* ferric vanadate (FeVO₄) in #74: GGA-PBEsol max. atomic spin moment ms 3.527 μ_B [measured: FeVO4 (P-1): ordered moment 4.51 μB (for Fe, the largest of three sites, along the ellipse's major axis, at 2 K, by neutron diffraction)]
* FeRuTiGe in #216, (110)-oriented surface, slab thickness = 4.2 Å: r²SCAN (remark: doubtful) max. atomic spin moment ms 2.433 μ_B
* Sr2ScTaO6 in C2/m, Re substituting for Ta, 1 in 4: GGA-PBEsol (remark: doubtful: two programs disagree under PBEsol) max. atomic spin moment ms 0.939 μ_B
* 3R-silver aluminum oxide, substitutional ruthenium on the silver site (Ru_Ag), substituted fraction x = 1/7: MS0 (remark: doubtful: differences from other cells or methods may come from unequal k-meshes, smearings or other settings) max. atomic spin moment ms 2.234 μ_B
* GdKS₂ in #166: HSE06 max. atomic spin moment ms 6.863 μ_B
* Y2NiF8 in C2/m: HSE03 max. atomic spin moment ms 1.792 μ_B
* MnCu₆O₈ in #139, substitutional aluminum on the copper site (Al_Cu), substituted fraction x = 1/12: r²SCAN (remark: doubtful: the result may have an error that comes from the set-up or the analysis) max. atomic spin moment ms 3.623 μ_B
* Fe₂TiBa₃O₉ in #164: SCAN+rVV10 max. atomic spin moment ms 3.446 μ_B
* Ge₂N₂O in #36, substitutional rhenium on the germanium site (Re_Ge), x_Re = 25%: r²SCAN (remark: doubtful: two programs disagree under PBEsol) max. atomic spin moment ms 0.468 μ_B
* CoHfSr₄O₈ in #65: r2SCAN+rVV10 max. atomic spin moment ms 0.853 μ_B
* HCoOCl in #186: r²SCAN max. atomic spin moment ms 2.636 μ_B
* Ho2CN2O2 in P-3m1: HISS max. atomic spin moment ms 3.943 μ_B